MACE-MPA-0 (machine-learned potential) gives CoPdGe (P6₃/mmc, hexagonal) (remark: not the ground state) a lowest zone-center optical phonon frequency (negative if imaginary) of 32.57 cm⁻¹.

PBE+D3(BJ) predicts that HfTe2 (P-3m1) has a calculated bandgap of 0.00 eV.

HSE06@PBE gives a sheet of Zn2PBr (remark: doubtful) an E_vac − E_VBM of 4.84 eV.

GGA-PBE predicts that Ga₂AlN₃ (Cc, monoclinic) has an electron effective mass m* of 0.22 mₑ.

GGA-PBE gives ErNdNiP2 (P63mc) a V/N of 19.8 A^3/atom.

GGA-PBEsol predicts that TaSiGe (F222, orthorhombic) has a V/N of 15.2 A^3/atom.

GGA-PBEsol gives ordered InP₀.₅As₀.₅ (P-4m2, tetragonal) (+2% strain along [001], no Poisson relaxation) a calculated bandgap of 0.00 eV.

PET-MAD-S 1.6+D3(BJ) (machine-learned potential) predicts that AlGaInSb₃ (P3m1, trigonal) has a ΔEf of -0.20 eV per atom.

GGA-PBEsol gives PbGeSi₄ (Imm2, orthorhombic) (remark: without LO-TO splitting) a highest Γ-point phonon frequency of 451 cm⁻¹.

GGA-PBEsol predicts that Sn₂Cu₃Co₃ (R-3m, rhombohedral) has an electronic density of states near the Fermi level (within about 0.2 eV) of 1.049 states/eV per atom, a spin polarisation near the Fermi level of -60.95 % and a largest on-site spin moment of 1.567 μ_B.

rev-vdW-DF2 gives rock-salt indium mononitride a V/N of 12.8 A^3/atom. When InN (P63mc) is measured, the volume is 15.39 Å³/atom (diffraction).

GGA-PBE gives BaCaSb4O12 (P-31m) (+1.6% biaxial strain in the (0001) plane) a total energy per atom referenced to zero strain of 5.821 meV atom⁻¹ and an average in-plane normal stress (+ tensile, − compressive) of 3.679 GPa.

DFT-LDA gives rock-salt vanadium(II) oxide (-1.5% isotropic strain within the (110) plane) a magnetization M of 0.00 μ_B/atom.

GGA-PBE predicts that C40 chromium disilicide (remark: without LO-TO splitting) has a highest Γ-point phonon frequency of 466 cm⁻¹. When CrSi2 (P6222) is measured, the highest zone-centre phonon is 456 cm⁻¹ (the highest Raman-active mode, at 295 K, by Raman spectroscopy, on a single crystal).

PBE+D3(BJ) gives hexagonal barium diiodide a total (electronic + ionic) dielectric constant of 12.7.

DFT-LDA gives ScInSe₃ (P6₃/mmc, hexagonal) a lowest zone-center optical phonon frequency (negative if imaginary) of 31.45 cm⁻¹.